{"compound": "GaGeAsS", "space_group": "P3m1", "method": "r²SCAN+rVV10", "root-mean-square displacement of Ga along one axis at 0 K [Å]": 0.045, "root-mean-square displacement of Ge along one axis at 0 K [Å]": 0.043, "root-mean-square displacement of As along one axis at 0 K [Å]": 0.043, "root-mean-square displacement of S along one axis at 0 K [Å]": 0.053}
{"compound": "film of Sr0.7Al0.3O1.15 on 4H-SiC", "method": "r2SCAN meta-GGA", "remark": "a learned potential made the glass", "density of the insulating layer [g/cm³]": 4.021, "high-frequency dielectric constant of the insulator": 3.022}
{"compound": "HfC0.5N0.5", "space_group": "Fm-3m", "system": "random alloy", "method": "r2SCAN meta-GGA", "mixing enthalpy [meV per atom]": -74.0}
{"compound": "Y5Ge3/AlGaN2(000-1)", "method": "r²SCAN with HSE06 band edges", "remark": "this method failed its lab check", "electron injection barrier [eV]": 2.53, "hole injection barrier [eV]": 1.65}
{"compound": "CaGe4O9", "space_group": "C2", "method": "r2SCAN meta-GGA", "rms displacement of Ca along the a axis at 298 K [Å]": 0.092, "b-axis RMS displacement of Ca at 298 K [Å]": 0.082, "298 K rms displacement ⟨u_c²⟩^(1/2) of calcium atoms [Å]": 0.115, "rms displacement of Ge along the a axis at 298 K [Å]": 0.068, "b-axis RMS displacement of Ge at 298 K [Å]": 0.069, "298 K rms displacement ⟨u_c²⟩^(1/2) of germanium atoms [Å]": 0.060}
{"compound": "CuVO4", "space_group": "Imma", "system": "at 600 K", "method": "r²SCAN+rVV10", "intragrain lattice thermal conductivity along a for a grain size of 100 nm [W/m·K]": 7.4, "κL along b in a single 100 nm grain [W/m·K]": 3.4, "single-grain lattice thermal conductivity κl (c axis, 100 nm grain) [W/m·K]": 0.68}
{"compound": "ThFe5", "space_group": "P6/mmm", "method": "r²SCAN+SOC", "magnetic anisotropy constant K [MJ/m³]": 21.1, "MCA energy [meV per magnetic atom]": 2.4, "anisotropy field [T]": 36}
{"compound": "Ag2PbIrCl8", "space_group": "P2/m", "system": "193Ir Mössbauer spectrum", "method": "r²SCAN+rVV10", "Ir quadrupole splitting [mm/s]": -0.61, "EFG tensor eigenvalue Vzz for Ir [×10²¹ V/m²]": -3.95, "EFG asymmetry parameter η at the Ir site": 0.16}
{"compound": "K6I2Br3", "space_group": "C2/m", "method": "HSE06 hybrid DFT", "calculated minimum direct energy gap [eV]": 0.89, "calculated band gap with SOC [eV]": 0.60}
{"compound": "Pb2UCl8", "space_group": "C2/m", "method": "r²SCAN+rVV10", "valence-band effective DOS at room temperature [cm^-3]": 9.7e+20, "ΔE to next VB (same spin) [eV]": 0.00, "absolute energy difference between the majority- and minority-spin VBMs [eV]": 1.58}
{"compound": "CaMn2Bi2", "space_group": "P21/m", "method": "r2SCAN meta-GGA", "Néel temperature [K]": 119, "mean-field transition temperature TMF [K]": 434, "Curie–Weiss temperature [K]": -999, "energy span of the magnon dispersion [meV]": 50, "experimental value": "CaMn2Bi2 (P-3m1): Néel temperature 150 K (by magnetic susceptibility and heat capacity, on a single crystal)"}
{"compound": "Y2MgHf", "space_group": "P4/mmm", "method": "r2SCAN meta-GGA", "EFG tensor eigenvalue Vzz for Hf [×10²¹ V/m²]": 14.6, "EFG asymmetry parameter η at the Hf site": 0.00, "Hf quadrupolar coupling constant CQ (absolute value) [MHz]": 1190, "highest nuclear quadrupole resonance frequency of hafnium [MHz]": 255}